Simulation summary

With PBE0@PBE, we obtain for Sr2WO5 (No. 62) a calculated bandgap energy of 5.25 eV. Experiment gives Sr2WO5 (Pna21) a band gap of 4.0 eV (powder, UV-vis diffuse reflectance). With DFT (PBE), we obtain for Na6Cl5I (No. 65) ((001) in-plane biaxial strain of +0.5%) a calculated bandgap energy of 4.70 eV. With LDA (VWN), we obtain for ScYN2 (P3m1) (at 3 GPa) a calculated bandgap energy of 1.24 eV. With HSE06@PBE, we obtain for ordered ZnSe0.2Te0.8 (No. 44) a calculated bandgap energy of 1.88 eV. With DFT (PBEsol), we obtain for WMoN2 (P-3m1) (+2.4% biaxial strain in the (0001) plane) a calculated bandgap energy of 0.00 eV. With HSEsol, we obtain for ZrSSe (No. 12) a calculated bandgap energy of 0.99 eV. Experimentally, ZrSSe (alloy, P-3m1) has a band gap of 1.32 eV (optical absorption). Calculations on Sc6InAlN8 (Pmmm) (+1.5% uniaxial strain along [100]) with DFT (r2SCAN) yield a calculated bandgap energy of 0.89 eV. Calculations on MgSiS3 (No. 8) (at p = 1.5 GPa) with optB86b-vdW yield a calculated bandgap energy of 1.43 eV. With PBE+D3, we obtain for Cd2B2O5 (No. 2) (biaxially strained by +1.5% in the (010) plane, cell otherwise fixed) a calculated bandgap energy of 2.33 eV. With PBE0, we obtain for Bi4Ti3O12 (No. 12) a calculated bandgap energy of 3.93 eV. When Bi4Ti3O12 (phase not stated) is measured, the band gap is 2.9 eV (photocatalyst sample). With DFT (PBE), we obtain for α-GeTe (biaxially strained by -1.5% in the (11-20) plane, cell otherwise fixed) a calculated bandgap energy of 0.45 eV. Measurements on unstrained GeTe (R3m) find an optical gap of 0.5 eV. Calculations on GeBi3SbSe7 (No. 156) with HSE06@PBE yield a calculated bandgap energy of 0.66 eV.